Computed values

half-Heusler MgPdSb (space group F-43m) by r²SCAN-L → V/N 21.0 Å^3/atom
K3OCl (space group P4/mbm) by WC → V/N 26.5 Å^3/atom
Bi3Ni2In4Ag2Sb (space group C2) by HSE06 → V/N 22.4 Å^3/atom
CuMn5 (space group Cmmm) by PBEsol (remark: doubtful) → V/N 10.8 Å^3/atom
magnesium orthosilicate (space group Fd-3m) by OFR2 → V/N 9.3 Å^3/atom [expt.: volume = 9.36 Å³/atom (diffraction)]
Ir7NiTa4 (space group C2/m), (001) biaxial strain, ε = +2% by HSE06 → V/N 15.2 Å^3/atom
ZnInYLa (space group F-43m) by PET-OMat-S (machine-learned potential) → V/N 27.2 Å^3/atom
ordered CsMg0.5Zn0.5As0.75P0.25 (space group Fmm2) by PET-MAD-S 1.6 (machine-learned potential) → V/N 29.1 Å^3/atom
PdTa (space group P4/nmm) by MS-PBEl → V/N 16.2 Å^3/atom
Pd2Pt8WCr (space group Fmmm) by PBEsol → V/N 14.7 Å^3/atom
stannite Cu2CdSiTe4 (space group I-42m) by r2SCAN → V/N 28.0 Å^3/atom
SnMgCuAgTe4 (space group I-4), -2% [001] uniaxial strain by PBEsol → V/N 30.8 Å^3/atom